Crystal & Space group & System & Functional & Remark & Result & experiment \\
\hline
CoNiPt$_{2}$Si$_{4}$ & Pm, #6 & - & MACE-MPA-0 (machine-learned potential) & - & arithmetic mean of the Voigt and Reuss shear moduli 79.06 GPa; VRH-averaged elastic modulus E 206.3 GPa; Poisson's ratio (Voigt–Reuss–Hill average) 0.305; speed of sound (longitudinal, polycrystalline) 5.446 km s⁻¹; v$_{t}$ (polycrystal) 2.886 km s⁻¹; Debye temperature from elastic constants 402.7 K & - \\
CdMnTe$_{2}$ & Cm, #8 & -1.5% uniaxial strain along [100] & DFT (PBE) & - & largest single-site spin moment (m$_{max}$) 4.654 Bohr magnetons; strain energy 0.844 meV atom⁻¹; σ (uniaxial, tension positive) -0.534 GPa & - \\
anatase O$_{2}$Ti & I4$_{1}$/amd, #141 & +2.4% uniaxial strain along [001] & DFT (PBEsol) & - & lowest ω$_{opt}$(Γ) (< 0 if imaginary) 143.7 cm^-1 & - \\
SeS & P1 & P1 order with 67% unlike pairs & optB86b-vdW & doubtful: it includes the strain energy of another functional's geometry & formation energy -0.03 eV atom⁻¹ & - \\
TiReSe3Te & P3m1 & at 6 GPa & rev-vdW-DF2 & - & average volume per atom 20.2 Å3/atom & - \\
Hf$_{3}$O$_{8}$Zr & P-4m2, #115 & +2% biaxial strain in the (100) plane & PET-MAD-S 1.6 (machine-learned potential) & - & strain energy 8.112 meV atom⁻¹; average in-plane stress (tensile positive) 5.444 GPa & - \\
TiW2Si2C5 & R3m & - & DFT (PBE) & - & formation energy 0.09 eV atom⁻¹ & - \\
Cd2SSe & P3m1 & - & DFT (r2SCAN) & - & ρ$_{calc}$ 5.135 g/cm^3; mean NN distance 2.580 angstrom; lattice parameter a 4.250 angstrom; cell length c 27.77 angstrom; ⟨d$_{NN}$⟩ (Cd site, 4-fold coordination) 2.604 angstrom & - \\
AgAlO$_{2}$ & R3m, #160 & at 4.5 GPa & PET-OMat-S (machine-learned potential) & - & average volume per atom 10.8 Å3/atom & AgAlO2 (P63/mmc) at ambient pressure: volume 11.09 Å³/atom (diffraction) \\
Cd$_{6}$MgSeTe$_{6}$ & Cm, #8 & - & DFT (r2SCAN) & - & hole effective mass (harmonic mean over directions) 0.249 m_0 & - \\
Li$_{3}$S$_{2}$Se & P4/mmm, #123 & at 20 GPa & PW91 & - & near-Fermi-level density of states (DOS, window half-width ≈ 0.2 eV) 0.233 states/eV per atom & - \\
Bi$_{2}$STe$_{2}$ & - & ultrathin sheet & DFT (PBE) & - & EA 4.51 eV & - \\